{"compound": "cubic NiO6PoRa2", "space_group": "Fm-3m, #225", "method": "r2SCAN+U", "maximum local magnetic moment [μ_B]": 1.68, "spontaneous magnetization [T]": 0.00, "energy change from FM to the most stable non-FM ordering [meV per magnetic atom]": -65.4}
{"compound": "CrSbS3", "space_group": "Pnma", "method": "r2SCAN meta-GGA", "maximum local magnetic moment [μ_B]": 2.76, "spontaneous magnetization [T]": 0.33, "energy change from FM to the most stable non-FM ordering [meV per magnetic atom]": 1, "experiment": "ordered moment = 2.37 μB (for Cr, neutron powder diffraction)"}
{"compound": "BiRuTcO6", "space_group": "P-31c", "method": "r2SCAN meta-GGA", "maximum local magnetic moment [μ_B]": 1.46, "spontaneous magnetization [T]": 0.00}
{"compound": "monoclinic B2CoFe5", "space_group": "C2/m, #12", "method": "r2SCAN meta-GGA", "maximum local magnetic moment [μ_B]": 2.91, "spontaneous magnetization [T]": 2.09, "absolute spin polarisation at the Fermi level [%]": 18, "energy change from FM to the most stable non-FM ordering [meV per magnetic atom]": 49}
{"compound": "tetragonal Ba2O11Sr5V2", "space_group": "I4/mmm, #139", "method": "r2SCAN+U", "maximum local magnetic moment [μ_B]": 0.76, "spontaneous magnetization [T]": 0.00, "energy change from FM to the most stable non-FM ordering [meV per magnetic atom]": -68}
{"compound": "monoclinic Fe3O8Zn3", "space_group": "C2/m, #12", "method": "r2SCAN+U", "remark": "the magnetic order is undecided", "maximum local magnetic moment [μ_B]": 3.93, "spontaneous magnetization [T]": 0.00, "absolute spin polarisation at the Fermi level [%]": 0.0, "energy change from FM to the most stable non-FM ordering [meV per magnetic atom]": -2}
{"compound": "Bi2Mn2S5", "space_group": "R-3m", "method": "r2SCAN meta-GGA", "maximum local magnetic moment [μ_B]": 4.05, "spontaneous magnetization [T]": 0.00, "energy change from FM to the most stable non-FM ordering [meV per magnetic atom]": -262.8}
{"compound": "orthorhombic B4CLaMn", "space_group": "Cmmm, #65", "method": "r2SCAN meta-GGA", "maximum local magnetic moment [μ_B]": 2.53, "spontaneous magnetization [T]": 0.00, "absolute spin polarisation at the Fermi level [%]": 0.0, "energy change from FM to the most stable non-FM ordering [meV per magnetic atom]": -10}
{"compound": "triclinic Ag2Br3", "space_group": "P-1, #2", "method": "HSEsol", "maximum local magnetic moment [μ_B]": 0.07, "spontaneous magnetization [T]": 0.01}
{"compound": "trigonal Cl6MnRe", "space_group": "P-31m, #162", "method": "r2SCAN+U", "maximum local magnetic moment [μ_B]": 4.44, "spontaneous magnetization [T]": 0.00, "energy change from FM to the most stable non-FM ordering [meV per magnetic atom]": -80}
{"compound": "MnVO4", "space_group": "Pnc2", "method": "r2SCAN meta-GGA", "maximum local magnetic moment [μ_B]": 3.03, "spontaneous magnetization [T]": 0.81, "absolute spin polarisation at the Fermi level [%]": 100, "energy change from FM to the most stable non-FM ordering [meV per magnetic atom]": 34}
{"compound": "RbU2O6", "space_group": "P4/nmm", "method": "r2SCAN meta-GGA", "remark": "the magnetic order is undecided", "maximum local magnetic moment [μ_B]": 0.84, "spontaneous magnetization [T]": 0.00, "energy change from FM to the most stable non-FM ordering [meV per magnetic atom]": 0.0}
{"compound": "monoclinic HgMn3O6", "space_group": "P2/m, #10", "method": "r2SCAN+U", "maximum local magnetic moment [μ_B]": 3.42, "spontaneous magnetization [T]": 0.00, "absolute spin polarisation at the Fermi level [%]": 0.0, "energy change from FM to the most stable non-FM ordering [meV per magnetic atom]": -10}
{"compound": "trigonal Cl6CoNi2", "space_group": "P-31m, #162", "method": "r2SCAN+U", "maximum local magnetic moment [μ_B]": 2.67, "spontaneous magnetization [T]": 0.00, "energy change from FM to the most stable non-FM ordering [meV per magnetic atom]": 0.0}
{"compound": "AgPdF6", "space_group": "P-1", "method": "r2SCAN meta-GGA", "maximum local magnetic moment [μ_B]": 0.55, "spontaneous magnetization [T]": 0.00, "energy change from FM to the most stable non-FM ordering [meV per magnetic atom]": -1}
{"compound": "rhombohedral CrCsTe2", "space_group": "R-3m, #166", "method": "r2SCAN+rVV10", "maximum local magnetic moment [μ_B]": 3.26, "spontaneous magnetization [T]": 0.00, "energy change from FM to the most stable non-FM ordering [meV per magnetic atom]": -1}
{"compound": "monoclinic CrO6V2", "space_group": "Pc, #7", "method": "r2SCAN+U", "maximum local magnetic moment [μ_B]": 2.33, "spontaneous magnetization [T]": 0.52, "energy change from FM to the most stable non-FM ordering [meV per magnetic atom]": 1}
{"compound": "monoclinic B2CrO6Sr2", "space_group": "C2/m, #12", "method": "r2SCAN+rVV10", "remark": "the magnetic order is undecided", "maximum local magnetic moment [μ_B]": 3.10, "spontaneous magnetization [T]": 0.37, "energy change from FM to the most stable non-FM ordering [meV per magnetic atom]": 0.0}
{"compound": "YbCuGe", "space_group": "P63/mmc", "method": "r2SCAN meta-GGA", "maximum local magnetic moment [μ_B]": 0.37, "spontaneous magnetization [T]": 0.00, "absolute spin polarisation at the Fermi level [%]": 0.0, "energy change from FM to the most stable non-FM ordering [meV per magnetic atom]": -3}
{"compound": "LiFe2Cl5", "space_group": "I41/amd", "method": "r2SCAN+U+rVV10", "maximum local magnetic moment [μ_B]": 3.61, "spontaneous magnetization [T]": 0.00, "energy change from FM to the most stable non-FM ordering [meV per magnetic atom]": -6}
{"compound": "Ba2FeTcO6", "space_group": "P63mc", "method": "r2SCAN meta-GGA", "maximum local magnetic moment [μ_B]": 3.68, "spontaneous magnetization [T]": 0.26, "absolute spin polarisation at the Fermi level [%]": 100, "energy change from FM to the most stable non-FM ordering [meV per magnetic atom]": 43}
{"compound": "monoclinic CoF4Mn", "space_group": "Pm, #6", "method": "r2SCAN+U", "maximum local magnetic moment [μ_B]": 4.27, "spontaneous magnetization [T]": 0.11, "energy change from FM to the most stable non-FM ordering [meV per magnetic atom]": -14}
{"compound": "cubic Ba2IrO6Pd", "space_group": "Fm-3m, #225", "method": "r2SCAN meta-GGA", "maximum local magnetic moment [μ_B]": 1.12, "spontaneous magnetization [T]": 0.00, "energy change from FM to the most stable non-FM ordering [meV per magnetic atom]": -52}
{"compound": "tetragonal BaMo3N2O3", "space_group": "P-4m2, #115", "method": "r2SCAN meta-GGA", "maximum local magnetic moment [μ_B]": 0.69, "spontaneous magnetization [T]": 0.00, "absolute spin polarisation at the Fermi level [%]": 0.0, "energy change from FM to the most stable non-FM ordering [meV per magnetic atom]": -91}